Calculated properties

Compound; Symmetry; experiment; Method; Formation energy from the elements [eV/atom]
GaBO3; P21; -; HSEsol; -2.26
Fr2CsH3 (francium cesium hydride); Cmcm; -; DFT-r2SCAN; -0.18
Sc2Cu2Si3 (scandium copper silicide); Cmcm; -; DFT-r2SCAN; -0.63
ScHf2N3; P63mc; -; DFT-r2SCAN; -2.04
LiLuMg2Cd4Te8; P3m1; -; DFT-r2SCAN; -0.88
Cs2NaFeF6 (cesium sodium iron fluoride); Fm-3m; -; DFT-r2SCAN; -2.94
LiCaMgAlS4; Pc; -; DFT-PBEsol; -1.48
LiIn4Se5; R-3m; -; DFT-r2SCAN; -0.73
LiSc2Ni2CuSn2; R3m; -; DFT-r2SCAN; -0.53
Mn3Fe3GaSiB; P-6; -; DFT-r2SCAN; -0.25
pyrite-type PdS2; Pa-3; PdS2 (Pbca): formation enthalpy -81 kJ/mol, or -0.28 eV/atom (298 K, thermochemical tables); DFT-r2SCAN; -0.27
BaHg2As2 (barium mercury arsenide); I41/amd; -; DFT-r2SCAN; -0.61
Bi2NiTiO6 (bismuth nickel titanium oxide); R3; -; r²SCAN+U; -1.92
YOsGe (yttrium osmium germanide); Pnma; -; DFT-r2SCAN; -0.57
Ru5Si3 (ruthenium silicide); P4/mmm; -; DFT-r2SCAN; -0.44
TmY7Ac8O24 (thulium yttrium actinium oxide); P1; -; DFT-r2SCAN; -3.70
KBaMn3GaAs4; P2; -; DFT-r2SCAN; -0.77
N2O (dinitrogen monoxide); Pnma; -; rev-vdW-DF2; 0.02
Cu6Pd3Te5 (copper palladium telluride); I4/mmm; -; vdW-DF-cx; -0.09
KLuMg6Se4S4; P-3m1; -; DFT-r2SCAN; -1.68
Hg2GeTe4; I-4; -; r²SCAN+rVV10; -0.13
Ge2W2Mo3N4Te6S2; P3; -; DFT-HSE06; -0.38
AgNiCoO4; Pmn21; -; HSEsol; -0.90
Zr3B4S; P-6m2; -; DFT-r2SCAN; -1.23
NiTa2O6 (nickel tantalate); Pbcn; -; r²SCAN+U; -2.79
Zr5MoN (zirconium molybdenum nitride); Fd-3m; -; DFT-PBEsol; -0.50
ZnAl2Si4P2S; R3m; -; DFT-r2SCAN; -0.46
NaMgPO4 (sodium magnesium orthophosphate); P63; -; DFT-PBEsol; -2.51
Y3AlS6 (yttrium aluminum sulfide); Cmc21; -; HSE06+D3; -2.15
ordered K0.5Na0.5AlTe2; P4/mcc; -; r²SCAN+rVV10; -0.88
Fe3CoNi2; P-3m1; -; DFT-r2SCAN; -0.04
V-Mo compound VMo; Fd-3m; -; DFT-r2SCAN; -0.11